With GW (G0W0 from r2SCAN), we obtain for Mg3S2Se (P63mc) (external pressure of 2 GPa) a calculated direct band gap of 4.945 eV and a median energy of optical excitations of 8.789 eV. Calculations on a sheet of YI3 (on the lattice of NpI3) with DFT-HSE06 yield a calculated direct band gap of 2.938 eV and a m_h* (harmonic average over directions) of 0.644 mₑ. Calculations on Cs2H2Te (C2/c) (+2% biaxial strain in the (010) plane, other dimensions held) with DFT-HSE06 yield a calculated direct band gap of 3.613 eV, an E_strain of 2.012 meV per atom and a mean in-plane normal stress in the tension-positive convention of 0.429 GPa. With DFT-HSE06, we obtain for the lead tin sulfide Pb3SnS4 (Pmn21) a calculated direct band gap of 1.429 eV. With MN12-SX, we obtain for C2N2Te2 (P212121) a calculated direct band gap of 2.990 eV. With DFT-HSE06, we obtain for CaSnCl4 (C2/m) (+3.6% biaxial strain in the (100) plane, other dimensions held) a calculated direct band gap of 3.986 eV. With evGW0@r2SCAN, we obtain for potassium hexachlorocadmate (R-3c) (under biaxial strain of +3% in the (0001) plane) a calculated direct band gap of 7.315 eV. Calculations on LiC2Se2 (C2/m) with GW (G0W0 from r2SCAN) yield a calculated direct band gap of 1.848 eV. Calculations on C2ClNO (P-1) (external pressure of 1.5 GPa) with N12-SX yield a calculated direct band gap of 4.869 eV. When unstrained Mg3N2 (Ia-3) is measured, the band gap is 2.8 eV. With mBJ, we obtain for anti-La2O3-type magnesium nitride (under biaxial strain of +3% in the (11-20) plane) a calculated direct band gap of 2.716 eV. With DFT-r2SCAN, we obtain for KNaThCl6 (Cm) (on the lattice of KNaPuCl6) a calculated direct band gap of 5.422 eV. With DFT-PBEsol, we obtain for hafnium disulfide (P42/nmc) a calculated direct band gap of 0.583 eV. Calculations on C6H6BIO2 (P-1) (at 1 GPa) with optB88-vdW yield a calculated direct band gap of 3.195 eV. With HSE06@PBE, we obtain for Zn2CdO3 (Cmc21) a calculated direct band gap of 1.871 eV. Calculations on the silver titanium fluoride Ag3TiF7 (Cm) with DFT-HSE06 yield a calculated direct band gap of 3.192 eV. Calculations on InAl5SbAs5 (P3m1) with M05-2X yield a calculated direct band gap of 3.515 eV. With HISS+SOC, we obtain for AtBr2F (Cmc21) a calculated direct band gap of 2.859 eV and a m_h* (harmonic average over directions) of 2.873 mₑ. With DFT-HSE06, we obtain for RbCuSi2 (P42/mmc) a calculated direct band gap of 1.278 eV. With revTPSS, we obtain for sodium sulfate (Cmcm) a calculated direct band gap of 5.634 eV. Calculations on C2Cl6Se (P21/m) (external pressure of 3 GPa) with evGW0@r2SCAN yield a calculated direct band gap of 3.505 eV. With DFT-r2SCAN, we obtain for Ca4Mg4Si3Ge (I4mm) (under biaxial strain of +1% in the (001) plane) a calculated direct band gap of 0.282 eV. With DD-r2SCANH, we obtain for Ba2BO3Br (P321) a calculated direct band gap of 5.712 eV. Calculations on LiBC4N4 (P-43m) with DFT-HSE06 yield a calculated direct band gap of 8.166 eV, a Hill-averaged shear modulus G_H of 6.79 GPa, a polycrystalline Young's modulus (Hill) of 18.89 GPa, a C11 of 33.67 GPa, a C12 of 26.12 GPa and a C44 of 10.06 GPa. With GW (G0W0 from PBE), we obtain for WSTe (P63mc) a calculated direct band gap of 1.960 eV.